Simulation summary

Compound	Symmetry	Case	Theory	Remark	Result	experimental value
LaAg2Al3	#191	neutral antisite aluminum on the silver sublattice, 36 atoms per supercell	r2SCAN+SOC	-	electronic density of states near the Fermi level (within about 0.4 eV) 0.324 states/eV per atom	-
ZrTiSe4	#10	-	r2SCAN+D3(BJ)	-	unit cell dimension a 6.088 Å; lattice parameter b 3.670 Å; unit cell dimension c 6.359 Å; lattice angle β of the conventional cell 90.05 deg	-
Nb4Ir5Zn	#123	-	DFT-PBEsol	-	enthalpy of formation -0.5 eV per atom	-
(11-20) Ir3Co surface	#166	d_slab = 5.4 Å	DFT-PBEsol	-	γ_surf 3.3 J m-2	-
α-divanadium pentoxide	-	vanadium-site iron, on 1 of 8 sublattice sites	PBEsol+DMFT	-	maximum long-time d-shell magnetic moment in the paramagnetic phase 2.615 μB; highest instantaneous on-site magnetic moment of the d electrons 2.919 μB	-
Sc6MnBi2	P-62m	Si substituting for Bi, 16.7% Si	BLYP	-	electronic density of states near the Fermi level (within about 0.4 eV) 0.864 states/eV per atom	-
PuNiGa	P31m	Ta substituting for Pu, 1 in 9	rVV10	not the ground state; doubtful: it includes the strain energy of another functional's geometry	substitution energy E_sub 1.1 eV	-
YPtP	#187	yttrium-site hafnium, on 1 of 12 sublattice sites	rMS-RPBEl	-	electronic density of states near the Fermi level (within about 0.4 eV) 0.362 states/eV per atom	-
rutile tin(IV) oxide	#136	tin-site gold, 12.5% Au doping	DFT (r2SCAN)	doubtful	net μ_spin per cell 0.500 μB; largest atomic spin magnetic moment 0.210 μB	-
In4Se3S	-	sheet	DFT (LDA)	doubtful: it includes the strain energy of another functional's geometry	enthalpy of mixing from the two-dimensional end members InSe and InS of the same structure type 2.512 meV per atom	-
MoWRu6Ge8	#146	-	SCAN	-	electronic density of states near the Fermi level (within about 0.4 eV) 0.562 states/eV per atom	-
NbRh	#123	rhodium-site sodium, on 1 of 16 sublattice sites	DFT (r2SCAN)	-	unit cell dimension a 2.869 Å; unit cell dimension c 3.849 Å; avg. dopant–NN distance (12 neighbors) 2.902 Å; relative change in volume per atom 1.320 %	-
iridium(IV) oxide (IrO2)	#136	(101) surface plane, d_slab = 5.2 Å	r2SCAN+D3(BJ)	-	γ_surf 2.1 J m-2	-
3R β-CuCNS	R3m	Mo substituting for Cu, 1 in 8	PBEsol+SOC	-	net μ_spin per cell 0.999 μB; largest atomic spin magnetic moment 0.535 μB; max. abs. orbital moment on a single atom 0.030 μB	-
Ru2CoAl2	#139	-	DFT-PBEsol	without LO-TO splitting	highest optical phonon frequency at Γ 397 cm^-1	-
(11-20) Ba2AuN surface	#166	d_slab = 18.0 Å	DFT-PBEsol	-	γ_surf 0.5 J m-2	-
(100) CaRhGa3 surface	#107	d_slab = 6.3 Å	DFT-PBEsol	-	work function Φ 3.9 eV	-
MgAl2Se4	I-4	neutral Al-on-Mg antisite, 56-atom cell, from the pure elements	r2SCAN+D4	doubtful: it includes the strain energy of another functional's geometry	formation energy 2.9 eV	-
breathing pyrochlore CuGaCr4S8	-	-	DFT (r2SCAN)	not the ground state	unit cell dimension a 9.950 Å	a = 9.907 Å (cubic breathing pyrochlore (A-site ordered spinel), 35 K, powder XRD)
NaOsOCl4	#12	sheet, 2 monolayers	r2SCAN+D3(BJ)	doubtful	cleavage energy E_cl 0.2 J m-2	-
(100) CdHg2SeO6 surface	#2	d_slab = 11.9 Å	MACE-MPA-0+D3(BJ) (machine-learned potential)	-	γ_surf 0.8 J m-2	-
(110) Fe2Ni3Cu surface	#123	d_slab = 10.5 Å	DFT-PBEsol	-	electronic density of states near the Fermi level (within about 0.2 eV) 0.866 states/eV per atom; spin polarization near E_F -62.30 %; largest atomic spin magnetic moment 2.969 μB	-
Co4Pt4Ni	I4/mmm	-	EAM (force field)	-	compression modulus 221 GPa	-
(100) SrPt2CuGa surface	#119	d_slab = 4.2 Å	MS-PBEl	-	work function Φ 3.7 eV	-
MgSbTe2Br	#12	-	hybrid DFT (HSE06)	-	enthalpy of formation -0.7 eV per atom	-
(110) KHgTlTe surface	#216	d_slab = 5.7 Å	DFT (r2SCAN)	doubtful: the cells may differ in a second way, such as a distortion that only some of them made, so their differences needn't come from the stated change	CBM depth below vacuum 2.3 eV	-
(100) tetragonal potassium tetrahydridoborate surface	-	d_slab = 11.6 Å	DFT (r2SCAN)	-	γ_surf 0.3 J m-2	-
(110) Ca3CuN2O surface	#123	d_slab = 12.3 Å	DFT-PBEsol	-	work function Φ 3.4 eV	-
LiBaInCl6	#149	neutral oxygen interstitial, 27 atoms per supercell, pure elements as reference	SCAN+rVV10	doubtful: it includes the strain energy of another functional's geometry	formation energy 0.6 eV	-
Ti5VPb2O	#8	-	r2SCAN-L	-	calculated VBM–CBM gap 0.0 eV	-
Ti3Ta2NbRu6	#99	neutral antisite ruthenium on the titanium sublattice (site 3 of 3), 24 atoms per supercell, pure elements as reference	hybrid DFT (HSE06)	doubtful: it includes the strain energy of another functional's geometry	formation energy 2.7 eV	-
Sr2Ag4TeS3	#38	-	DFT (LDA)	-	m_h* (harmonic average over directions) 0.719 m0	-